DFT results

## ordered ZrS0.25Se1.5Te0.25 in #156, +1% (0001) biaxial strain
PBE+D3(BJ) results
a-axis length: 3.769 angstrom
cell parameter along the c axis: 24.25 angstrom
mass density: 5.556 g/cm³
nearest-neighbor distance averaged over all atoms: 2.686 angstrom
minimum distance from S to its nearest neighbors: 2.567 angstrom
longest S–X distance (X = first-shell neighbor): 2.567 angstrom

## ordered Ga0.5Al0.5As0.5Sb0.5 in #160, uniaxial [0001] strain of -2%
LDA results
strain energy: 3.776 meV/atom
stress along the uniaxial loading direction (positive for tension): -2.284 GPa

## ordered WS0.5Se1.5 in #12, +1% (100) biaxial strain
r²SCAN+D3(BJ) results
a-axis length: 26.35 angstrom
lattice parameter b: 3.299 angstrom
cell parameter along the c axis: 5.709 angstrom
mass density: 8.714 g/cm³
nearest-neighbor distance averaged over all atoms: 2.473 angstrom
minimum distance from Se to its nearest neighbors: 2.531 angstrom

## Ga2AlN3 in #36, -0.8% (001) biaxial strain
PBEsol results
cell volume per atom: 10.9 Å3/atom

## ordered In0.5Al0.5P0.5Sb0.5 in #160
revPBE+D3(BJ) results
electronic density of states near the Fermi level (within about 0.2 eV): 0.383 states/eV per atom

## Zn4GeSiO8 in I-4, -0.75% uniaxial strain along [001]
PBEsol results
a-axis length: 7.099 angstrom
cell parameter along the c axis: 6.482 angstrom
mass density: 4.984 g/cm³
nearest-neighbor distance averaged over all atoms: 1.776 angstrom
minimum distance from O to its nearest neighbors: 1.650 angstrom
longest O–X distance (X = first-shell neighbor): 1.956 angstrom

## GeSiS4 in I-4
PBEsol results
lowest zone-centre optic mode frequency (negative when imaginary): 102.8 cm^-1
mean electronic dielectric constant ε_∞: 5.865
directionally averaged long-wavelength refractive index: 2.422
n_e − n_o: 0.051

## ordered HgS0.5Te0.5 in #115, uniaxial [001] strain of +1%
r²SCAN+rVV10 results
cell volume per atom: 30.2 Å3/atom

## ordered In0.625Al0.375P0.875As0.125 in #8, -3% (001) biaxial strain
PBEsol results
a-axis length: 7.876 angstrom
lattice parameter b: 7.888 angstrom
cell parameter along the c axis: 12.49 angstrom
mass density: 4.269 g/cm³
nearest-neighbor distance averaged over all atoms: 2.430 angstrom
minimum distance from In to its nearest neighbors: 2.505 angstrom

## CaZnGeAs2 in #187
rev-vdW-DF2 results
formation energy from the elements: -0.42 eV/atom

## CrCoAs in #129, +1.5% (001) biaxial strain
LDA results
a-axis length: 3.566 angstrom
cell parameter along the c axis: 5.786 angstrom
mass density: 8.388 g/cm³
nearest-neighbor distance averaged over all atoms: 2.340 angstrom
minimum distance from As to its nearest neighbors: 2.333 angstrom
longest As–X distance (X = first-shell neighbor): 2.557 angstrom

## NaGa4 in #139, -1.2% (001) biaxial strain
PBEsol results
remark: doubtful
cell volume per atom: 19.5 Å3/atom
lab value: unstrained NaGa4 (I4/mmm): volume = 20.17 Å³/atom (diffraction)